{"formula": "triclinic AlVO4", "sg": "#2", "xc": "HSE06 hybrid DFT", "computed least direct gap [eV]": 4.78}
{"formula": "monoclinic MoB2O6", "sg": "#5", "xc": "HSE06 hybrid DFT", "computed least direct gap [eV]": 5.92, "computed band gap with spin-orbit coupling [eV]": 5.85, "density [g/cm³]": 2.81, "energy above competing phases [meV/atom]": 42}
{"formula": "half-Heusler ScNiSb", "xc": "HSE06 hybrid DFT", "computed least direct gap [eV]": 1.56, "density [g/cm³]": 6.70, "energy above competing phases [meV/atom]": -300}
{"formula": "Sm8Si4O14Te5Se", "sg": "I41/amd", "xc": "r2SCANh", "remark": "4f levels left out", "computed least direct gap [eV]": 2.78}
{"formula": "cubic Mg13Cr3S16", "sg": "#204", "xc": "HSE06 hybrid DFT", "computed least direct gap [eV]": 1.69}
{"formula": "orthorhombic LaAsSe", "sg": "#62", "xc": "HSE06 hybrid DFT", "computed least direct gap [eV]": 0.98}
{"formula": "cubic LiH", "sg": "#216", "xc": "r2SCAN meta-GGA", "computed least direct gap [eV]": 5.76}
{"formula": "tetragonal TlGaGeSiO6", "sg": "#88", "xc": "HSE06 hybrid DFT", "computed least direct gap [eV]": 5.50}
{"formula": "rhombohedral Mn2AlHf2N5", "sg": "#160", "xc": "HSE06 hybrid DFT", "computed least direct gap [eV]": 2.60, "computed band gap with spin-orbit coupling [eV]": 2.36}
{"formula": "rhombohedral CuAsS2", "sg": "#148", "xc": "HSE06 hybrid DFT", "computed least direct gap [eV]": 1.77}
{"formula": "smithite AgAsS2", "xc": "HSE06 hybrid DFT", "computed least direct gap [eV]": 2.21, "measured": "band gap 1.95 eV (powder, diffuse reflectance absorption edge)"}
{"formula": "2H-LiNbS2", "xc": "HSE06 hybrid DFT", "computed least direct gap [eV]": 1.95}
{"formula": "monoclinic CuCrS2", "sg": "#11", "xc": "HSE06 hybrid DFT", "computed least direct gap [eV]": 1.82, "measured": "CuCrS2 (R3m): smallest direct gap 1.21 eV (nanostructure, UV-vis-NIR absorption)"}
{"formula": "hexagonal RaNbO3", "sg": "#194", "xc": "r2SCAN meta-GGA", "computed least direct gap [eV]": 0.23}
{"formula": "SiPS", "sg": "Pnma", "xc": "HSE06 hybrid DFT", "computed least direct gap [eV]": 2.23}
{"formula": "beta-GeBr4", "xc": "HSE06 hybrid DFT", "computed least direct gap [eV]": 4.25, "computed band gap with spin-orbit coupling [eV]": 4.09}
{"formula": "hexagonal SrBe3O4", "sg": "#190", "xc": "HSE06 hybrid DFT", "computed least direct gap [eV]": 5.73, "computed band gap with spin-orbit coupling [eV]": 5.71}
{"formula": "rhombohedral Cu3Ag3Sn4Si6P12", "sg": "#160", "xc": "HSE06 hybrid DFT", "computed least direct gap [eV]": 0.57, "density [g/cm³]": 4.72}
{"formula": "tetragonal CaPbSe2", "sg": "#123", "xc": "HSE06 hybrid DFT", "computed least direct gap [eV]": 1.02}
{"formula": "KYHf3CN4", "sg": "R-3m", "xc": "HSE06 hybrid DFT", "computed least direct gap [eV]": 1.62}
{"formula": "triclinic SrNi7Co6O18", "sg": "#2", "xc": "r2SCAN+U", "computed least direct gap [eV]": 0.64}
{"formula": "monoclinic BaLaThCu3Sb4", "sg": "#9", "xc": "HSE06 hybrid DFT", "computed least direct gap [eV]": 0.68}
{"formula": "Li6Nb2O7", "sg": "P-1", "xc": "HSE06 hybrid DFT", "computed least direct gap [eV]": 1.41}
{"formula": "Be2ScTaO6", "sg": "R-3", "xc": "HSE06 hybrid DFT", "computed least direct gap [eV]": 5.88}